{"compound": "O6 Pb2 Sn1 Ti1", "space_group": "I4mm", "system": "under biaxial strain of -1.5% in the (001) plane", "method": "GGA-PBEsol", "average volume per atom [Å^3/atom]": 12.8}
{"compound": "Mg1 O2 Zn1", "space_group": "P6̄m2", "method": "rigid-ion Morse (force field)", "average volume per atom [Å^3/atom]": 11.0}
{"compound": "Ca1 Cu1 P1", "space_group": "P6₃/mmc", "system": "+1.5% strain applied along the [0001] axis", "method": "GGA-PBEsol", "average volume per atom [Å^3/atom]": 18.0}
{"compound": "As2 Ga4 N1 P1", "space_group": "Pmm2", "method": "PBE+D3(BJ)", "average volume per atom [Å^3/atom]": 21.4}
{"compound": "Al6 As1 P2 Sb3", "space_group": "Cm", "system": "-0.8% strain applied along the [001] axis", "method": "GGA-PBE", "average volume per atom [Å^3/atom]": 25.6}
{"compound": "O4 Se1 V1", "space_group": "P2₁/c", "system": "nonmagnetic calculation", "method": "r²SCAN", "average volume per atom [Å^3/atom]": 12.7}
{"compound": "Ge2 Se3 Sn1", "space_group": "I4/mmm", "method": "GGA-PBE", "average volume per atom [Å^3/atom]": 24.5}
{"compound": "Si4 Ta3 Zr1", "space_group": "Pmm2", "method": "DFT-LDA", "average volume per atom [Å^3/atom]": 15.9}
{"compound": "As1 Mg1 P1 Si1", "space_group": "R3m", "system": "under biaxial strain of -3% in the (0001) plane", "method": "PET-MAD-S 1.6 (machine-learned potential)", "average volume per atom [Å^3/atom]": 21.6}
{"compound": "MoSi4C5", "space_group": "P3m1", "method": "GGA-PBEsol", "average volume per atom [Å^3/atom]": 10.8}
{"compound": "TaNbC2", "space_group": "C2/m", "system": "-1.6% uniaxial strain along [001]", "method": "GGA-PBEsol", "average volume per atom [Å^3/atom]": 10.9}
{"compound": "Zn5C2Te", "space_group": "P-62m", "method": "BLYP+D3", "average volume per atom [Å^3/atom]": 16.9}
{"compound": "hexagonal trilithium antimonide", "space_group": "P6₃/mmc", "method": "r²SCAN", "average volume per atom [Å^3/atom]": 19.7, "observed": "volume = 19.88 Å³/atom (diffraction)"}
{"compound": "Co4NiSi10", "space_group": "C2/m", "system": "-3.6% uniaxial strain along [010]", "method": "optB88-vdW", "average volume per atom [Å^3/atom]": 13.0}
{"compound": "Al2 In1 N4 Sc1", "space_group": "R3m", "method": "GGA-PBE", "average volume per atom [Å^3/atom]": 10.4}
{"compound": "Na2 O11 Sb4", "space_group": "R3̄c", "system": "under biaxial strain of +1% in the (101̄0) plane", "method": "r²SCAN", "average volume per atom [Å^3/atom]": 11.9}
{"compound": "Al4SbPS3", "space_group": "P-6m2", "system": "at 4 GPa", "method": "r²SCAN+D4", "average volume per atom [Å^3/atom]": 19.5}
{"compound": "Cd5 S2 Se2 Te1", "space_group": "I4̄m2", "method": "Stillinger-Weber (force field)", "average volume per atom [Å^3/atom]": 27.6}
{"compound": "CO2", "space_group": "C2", "method": "DFT-LDA", "average volume per atom [Å^3/atom]": 9.0, "observed": "CO2 (Pa-3): volume = 14.82 Å³/atom (150 K, diffraction)"}
{"compound": "Al2 O6 Pb1 Sn1", "space_group": "R32", "method": "GGA-PBEsol", "average volume per atom [Å^3/atom]": 10.6}
{"compound": "Ba2 O6 Pb1 Zr1", "space_group": "Fm3̄m", "system": "under biaxial strain of -1.5% in the (111) plane", "method": "r²SCAN", "average volume per atom [Å^3/atom]": 15.0}
{"compound": "Ba3 Se6 W1", "space_group": "Fm3̄m", "method": "PET-MAD-S 1.6 (machine-learned potential)", "average volume per atom [Å^3/atom]": 32.8}
{"compound": "Al2 As5 In3", "space_group": "Cm", "system": "under biaxial strain of -0.75% in the (001) plane", "method": "GGA-PBEsol", "average volume per atom [Å^3/atom]": 25.7}
{"compound": "Cd1 O8 W2 Zn1", "space_group": "P2", "system": "-1.6% strain applied along the [100] axis", "method": "r²SCAN", "average volume per atom [Å^3/atom]": 11.8}